First-principles data

rhombohedral Y2CoWO6 (space group R-3), in the Y2CoCrO6 lattice by DFT-HSE06 (remark: doubtful) → computed band-gap energy 1.00 eV
Ir2CoPdSi2 (space group P3m1), -1% biaxial strain in the (0001) plane by DFT-PBEsol → mean density of states in a window of roughly ±0.4 eV centred on E_F 0.641 states/eV per atom, spin polarization around the Fermi energy -25.77 %, largest single-site spin moment (m_max) 1.115 μ_B, elastic strain energy 3.353 meV per atom, avg. in-plane stress (+ = tension) -4.119 GPa
C2H8FN4O4P (space group Cc), at 1.5 GPa by rVV10 (remark: doubtful: the cell isn't fully relaxed) → volume per atom 8.7 Å^3/atom [observed: C2H8FN4O4P (Cc) at ambient pressure: volume = 9.40 Å³/atom (120 K, diffraction)]
rhombohedral CoCu2Ti4 (space group R-3m) by DFT-PBEsol → mean density of states in a window of roughly ±0.2 eV centred on E_F 1.097 states/eV per atom